Benchmark for C7H4Ag2O6S (P-1)

Volume
- calculated, r2SCAN+rVV10: 10.88 Å³/atom
- measured: 11.41 Å³/atom (295 K, diffraction)